DFT-LDA gives Ge substituting for P in TiPN3 (C2/c) (1 in 8) (remark: doubtful: the cells may differ in a second way, such as a distortion that only some of them made, so their differences needn't come from the stated change) a calculated maximum gap around the Fermi energy of 0.619 eV. DFT (PBE) predicts that a neutral Al vacancy (site 3 of 5) in trigonal GaAl5P6 (P3m1) (36-site supercell) has a calculated maximum gap around the Fermi energy of 1.175 eV and a calculated energy of the lowest unoccupied state relative to the highest occupied state of 0.000 eV. HSE06@PBE gives a neutral Se vacancy in trigonal MgCdSSe (P3m1) (36-site supercell) a calculated maximum gap around the Fermi energy of 2.282 eV and a calculated energy of the lowest unoccupied state relative to the highest occupied state of 2.282 eV. RPBE predicts that an I-for-Se substitution in orthorhombic MgZnSSe (Pmm2) (on 1 of 8 sublattice sites) has a calculated maximum gap around the Fermi energy of 2.118 eV and a calculated energy of the lowest unoccupied state relative to the highest occupied state of 0.000 eV. HSE06@PBE gives the neutral Se self-interstitial in hexagonal Ga2TeSe (P-6m2) (32-site supercell) a calculated maximum gap around the Fermi energy of 0.737 eV and a calculated energy of the lowest unoccupied state relative to the highest occupied state of 0.737 eV. As measured, GaTe0.5Se0.5 (alloy, monoclinic, C2/m) has a band gap of 1.8 eV (nanostructure, photoluminescence). r2SCAN+rVV10 gives Bi substituting for Ti in Li2TiF6 (P42/mnm) (1 in 4) a calculated maximum gap around the Fermi energy of 1.996 eV and a calculated energy of the lowest unoccupied state relative to the highest occupied state of 0.326 eV. HSEsol gives a neutral O vacancy (site 6 of 6) in monoclinic Al3GaO6 (Cm) (30-site supercell) a calculated maximum gap around the Fermi energy of 3.670 eV and a calculated energy of the lowest unoccupied state relative to the highest occupied state of 3.670 eV. In the lab, Al3GaO6 (alloy, R-3c) shows a band gap of 7.88 eV (film, XPS energy-loss onset). DFT (PBE) gives a neutral Cu interstitial in NaTlO2 (R-3m) (28-atom cell) a calculated maximum gap around the Fermi energy of 0.282 eV and a calculated energy of the lowest unoccupied state relative to the highest occupied state of 0.000 eV. DFT (PBE) predicts that rhombohedral Y2O3 (R-3c) has a calculated maximum gap around the Fermi energy of 4.596 eV and a calculated energy of the lowest unoccupied state relative to the highest occupied state of 4.596 eV. In experiments on Y2O3 (Ia-3), the band gap is 5.6 eV (approximate value). PBE+D3(BJ) predicts that a Cr-for-Bi substitution (site 1 of 2) in orthorhombic Bi2Se3 (Pnma) (6.25% Cr doping) has a calculated maximum gap around the Fermi energy of 0.591 eV and a calculated energy of the lowest unoccupied state relative to the highest occupied state of 0.591 eV. In experiments on undoped Bi2Se3 (tetradymite type, R-3m), the band gap is 0.28 eV. HSE06@PBE predicts that a N-for-O substitution (site 1 of 3) in monoclinic Si2CO6 (C2) (4.17% N doping) has a calculated maximum gap around the Fermi energy of 4.567 eV, a calculated energy of the lowest unoccupied state relative to the highest occupied state of 3.080 eV, a total magnetic moment per cell of 1 Bohr magnetons and a highest spin moment of any atom of 0.285 Bohr magnetons. HSE06 hybrid DFT gives a neutral H interstitial in Si7Ge6Sn (Cm) (42-atom cell) a calculated maximum gap around the Fermi energy of 0.425 eV and a highest spin moment of any atom of 0.023 Bohr magnetons.